Calculated properties

| crystal | space group | case | method | remark | formation enthalpy [eV atom⁻¹] | experiment |
|---|---|---|---|---|---|---|
| fluorite-type PtAl2 | Fm-3m | - | PET-MAD-S 1.6 (machine-learned potential) | - | -0.96 | formation enthalpy = -252 kJ/mol (quoted from the de Boer and Pretorius compilations) |
| HfNbCSi | R3m | - | PBEsol | - | -0.63 | - |
| 3C-SiC | F-43m | - | revPBE | doubtful: it includes the strain energy of another functional's geometry | -0.27 | formation enthalpy = -65.3 kJ/mol (cubic, beta, 298.15 K) |
| YSc2InN4 | Pmm2 | - | PBEsol | - | -1.43 | - |
| MnFe2Pt2Co7 | Pmm2 | - | PET-OMat-S (machine-learned potential) | - | -0.06 | - |
| PtAgCu4 | Cm, no. 8 | - | PBE | - | -0.01 | - |
| NaCr2NbO6 | R3, no. 146 | - | PBE+U | - | -2.52 | - |
| Mg2TiSiO6 | Cm, no. 8 | - | AM05 | - | -2.82 | - |
| As2Te2S | R3m, no. 160 | - | LDA | doubtful: it includes the strain energy of another functional's geometry | -0.05 | - |
| Ni6GaBi | Pmm2, no. 25 | - | PET-OMat-S (machine-learned potential) | - | -0.03 | - |
| Ca2PbSnO6 | P4/mmm, no. 123 | - | MACE-MPA-0 (machine-learned potential) | - | -1.91 | - |
| Co3Cu | Cmmm, no. 65 | - | PET-OMat-S (machine-learned potential) | - | 0.12 | - |
| SrPbTi2O6 | Fm-3m | - | PW91 | - | -2.97 | - |
| Ni2GaAs | Pmn21 | - | r²SCAN | - | -0.33 | - |
| SiGe5P8 | Pm, no. 6 | - | PBEsol | - | 0.20 | - |
| ferroelectric LiNbO3 | - | relaxed from the Cc phase | PBE | doubtful: it includes the strain energy of another functional's geometry | -2.54 | formation enthalpy = -1365.2 kJ/mol, or -2.8299 eV/atom (hexagonal, 298 K) |
| Na5LiS6 | Amm2, no. 38 | - | SevenNet-0+D3(BJ) (machine-learned potential) | - | -0.98 | - |
| SnSi4C5 | R3m, no. 160 | - | LAK | doubtful: it includes the strain energy of another functional's geometry | 0.05 | - |
| EuAsP9 | Cmc2_1, no. 36 | - | PBE+U | - | -0.23 | - |
| Ru3Mo2NiCu2 | C222 | - | SCAN | doubtful: it includes the strain energy of another functional's geometry | 0.15 | - |
| KLaZr2O6 | Amm2, no. 38 | - | PBE | doubtful | -3.22 | - |
| Sn4Si3C | P3m1 | - | PBE | - | 0.45 | - |
| CsRbNiF6 | F-43m, no. 216 | - | PBE | - | -2.23 | - |
| NbPt2Se4Te2 | C2/m, no. 12 | - | rSCAN | doubtful: it includes the strain energy of another functional's geometry | -0.37 | - |
| TaVW2S8 | Pmm2, no. 25 | - | r²SCAN | doubtful: it includes the strain energy of another functional's geometry | -0.99 | - |
| NbW2CN2 | P3m1, no. 156 | - | PBEsol | - | -0.59 | - |
| CsCl-type HfPd | - | - | PBE | - | -0.67 | HfPd (Cmcm): formation enthalpy = -134.8 kJ/mol, or -0.6986 eV/atom (high-temperature mixing calorimetry at 1400 K) |
| TiN | P6_3/mmc, no. 194 | - | PBEsol | doubtful: it includes the strain energy of another functional's geometry | -2.09 | TiN (Fm-3m): formation enthalpy = -337.86 kJ/mol (298 K) |
| Cd2SSe | R3m, no. 160 | - | PBE | - | -0.62 | - |
| Ti2MoPtSi4 | Pm, no. 6 | - | r²SCAN | - | -0.48 | - |
| MgCuO2 | R-3m, no. 166 | - | PBEsol | - | -1.57 | - |
| cubic GeTe | - | - | PBEsol | - | -0.10 | GeTe (R3m): formation enthalpy = -7.8 kcal/mol (298 K) |